Calculated properties

| formula | symmetry | system | functional | remark | result | experiment |
|---|---|---|---|---|---|---|
| 2H-WSe₂ | P6₃/mmc | +3% uniaxial strain along [11-20] | rev-vdW-DF2 | - | E_strained − E_unstrained 9.487 meV per atom; uniaxial stress (tension positive) 4.798 GPa | - |
| ScZrPSe | R3m | - | LAK | - | E_form -1.51 eV atom⁻¹ | - |
| MnCo | Pmma | +1% biaxial strain in the (001) plane, other dimensions held | WC | - | calculated band gap 0.00 eV | - |
| LiLaTe₂ | P3̄m1 | - | PET-OMat-S (machine-learned potential) | - | bulk elastic modulus 28 GPa | - |
| YIrCoSi₂ | I4̄m2 | on the lattice of CaIrCoSi2 | HSE06 | - | calculated band gap 0.00 eV | - |
| W₂IrCu | Cmmm | - | PBEsol | - | resistivity ρ at 300 K 15.7 micro-ohm cm | - |
| LaAlSe₂ | P2₁ | - | PBEsol | - | cell volume per atom 23.8 Å^3/atom | - |
| Cd₄MnSe₂Te₃ | Imm2 | - | HISS | not the ground state | maximum local spin moment 4.702 Bohr magnetons | - |
| TaRuNiCu | P1̄ | - | HSE06 | - | cell volume per atom 13.2 Å^3/atom | - |
| Zn₂Sb₂O₇ | C2/m | - | r²SCAN | - | m_e* 0.29 m0 | - |
| K₂VI₃F | Immm | - | PET-OMat-S (machine-learned potential) | without LO-TO splitting | ω_max(Γ) 350 cm-1 | - |
| YCu₂GeAs | I4mm | - | PBEsol | without LO-TO splitting | ω_max(Γ) 245 cm-1 | - |
| Ti₄C₃N | Pm3̄m | - | r²SCAN | - | electron-phonon coupling constant λ 0.356; electron mean free path at 300 K 9.960 nm | - |
| Mg3AgGa2Al3 | P-62m | - | r2SCAN+SOC | - | calculated band gap 0.00 eV | - |
| Cu₂GeS₃ | Imm2 | -1.2% uniaxial strain along [001] | CHGNet 0.3.0 (machine-learned potential) | without LO-TO splitting | ω_max(Γ) 275 cm-1 | - |
| CdZnSe₂ | R3m | -1% biaxial strain in the (0001) plane | HSE06 | - | calculated band gap 1.69 eV | unstrained CdZnSe2 (alloy, F-43m): band gap 2.1 eV (experimental value quoted from Adachi's 2009 compilation) |
| ZnPbF₆ | R3̄ | - | SevenNet-l3i5 (machine-learned potential) | - | E_form -2.12 eV atom⁻¹ | - |
| SrPbMgO₂ICl | Cm | - | optB88-vdW | - | m_e* 0.64 m0 | - |
| SrZnSi | P6₃/mmc | - | HSE06 | - | density of states N(E) averaged over approximately E_F ± 0.2 eV 0.110 states/eV per atom | - |
| BaAsF | Cmcm | -2% biaxial strain in the (001) plane | r²SCAN | - | frequency of the lowest Γ-point optical mode (negative values denote imaginary frequencies) 82.75 cm-1 | - |
| Al4GaN5 | Immm | - | r2SCAN+D3(BJ)-ATM | - | low-frequency dielectric constant 20.9 | - |
| Sn₂SSeTe₂ | C2 | - | B1WC | - | calculated direct gap E_g,dir 1.203 eV | - |
| TiS₂ | P6₃mc | - | r2SCAN+D3(BJ) | without LO-TO splitting | ω_max(Γ) 403 cm-1 | - |
| WVC₂ | Pmm2 | - | r2SCAN+SOC | - | density of states N(E) averaged over approximately E_F ± 0.2 eV 0.708 states/eV per atom; average Fermi velocity 2.964 10⁵ m/s | - |